{"compound": "RhCo5Ni", "space_group": "R3m", "system": "(11-20) surface, 6.3 Å film", "method": "N12", "work function [eV]": 4.2}
{"compound": "Rb2MnF5", "space_group": "P4/mmm", "experiment": "ordered moment 3.3 μB (for Mn, give or take 0.1, by neutron diffraction, on a powder)", "method": "r2SCAN+rVV10", "maximum site-projected spin moment [μ_B]": 3.402}
{"compound": "AsSc2Se", "space_group": "#194", "system": "molybdenum-for-scandium substitution (MoSc), sublattice concentration 1/16", "method": "PBEsol+DMFT", "largest long-lived d-shell local moment in the paramagnetic state [μ_B]": 0.202, "highest instantaneous on-site magnetic moment of the d electrons [μ_B]": 1.782}
{"compound": "Pt4SbSrZn", "space_group": "#2", "system": "neutral missing platinum atom (VPt) (site 2 of 4), 42-atom supercell", "method": "SOGGA", "density of states within about 0.4 eV of the Fermi energy [states/eV per atom]": 0.371}
{"compound": "Mo5Ta2 (0001) surface", "space_group": "#166", "system": "d_slab = 6.4 Å", "method": "PBEsol", "remark": "doubtful", "density of states within about 0.2 eV of the Fermi energy [states/eV per atom]": 0.928}
{"compound": "AlCuGe", "space_group": "#216", "method": "PET-MAD-S 1.6 (machine-learned potential)", "minimum optical phonon frequency ω_min at the Γ point (imaginary modes negative) [cm^-1]": 200.2}
{"compound": "La3Ru", "space_group": "Pnma", "system": "Zr substituting for La (site 1 of 2), 4.17% Zr", "method": "HISS", "density of states within about 0.4 eV of the Fermi energy [states/eV per atom]": 0.815}
{"compound": "B5N3P2", "space_group": "Imm2", "system": "C substituting for N (site 2 of 2), 1 in 21", "method": "PBEsol", "remark": "doubtful: the cell isn't fully relaxed", "substitutional energy [eV]": 1.2}
{"compound": "YGaF6", "space_group": "Fm-3m", "system": "(001) surface, 12.2 Å film", "method": "BLYP", "remark": "doubtful: it includes the strain energy of another functional's geometry", "surface energy σ [J/m^2]": 0.7}
{"compound": "AgGe3La2Ni4", "space_group": "#21", "system": "arsenic-for-germanium substitution (AsGe) (4-fold site), sublattice concentration 1/9", "method": "v2-sregTM", "density of states within about 0.4 eV of the Fermi energy [states/eV per atom]": 0.687}
{"compound": "antifluorite K2O", "space_group": "Fm-3m", "experiment": "volume 22.22 Å³/atom (diffraction)", "method": "HSE06", "V/N [Å³ per atom]": 22}
{"compound": "ordered InAs0.75Sb0.25", "space_group": "#25", "system": "neutral missing indium atom (VIn) (next to 3 As and 1 Sb), relative to the pure elements, supercell of 32 atoms", "method": "MS-B86bl", "remark": "doubtful: it includes the strain energy of another functional's geometry", "ΔEf [eV]": 2.6}